Calculated properties

Formula	Space group	Case	Theory	Result	observed
In6GaAs6Sb	R3m	-	r²SCAN	volume 28.6 Å³/atom	-
Mg2PbZnTe4	Pm	on the lattice of Mg2HgZnTe4	AK13	electron effective mass 0.33 mₑ	-
La4Bi3Te	P2/c	-0.5% biaxial strain in the (100) plane	HISS	computed E_gap 0.00 eV	-
A15 V3Ge	Pm-3n	+5.4% shear strain between [110] and [001]	GGA-PBEsol	computed E_gap 0.00 eV	unstrained V3Ge (Pm-3n): band gap 0 eV (a metal, no gap)
XeF4	I4/m	-	r2SCAN+D3(BJ)	computed E_gap 3.81 eV	-
C2N2S3	Pnma	on the lattice of C2N2Se3	rVV10	lowest optical phonon frequency at Γ (imaginary shown as negative) 31.39 1/cm	-
Mn2CrSi	I4/mmm	-	MGGAC	density of states within about 0.2 eV of the Fermi energy 0.593 states/eV per atom; near-EF spin polarization -20.18 %; maximum local spin moment 2.375 μ_B	-
ZrTi6C2N5	Cm	-	r²SCAN	smallest first-neighbour distance of titanium 2.066 Å; longest Ti–neighbour distance in the first coordination sphere 2.262 Å	-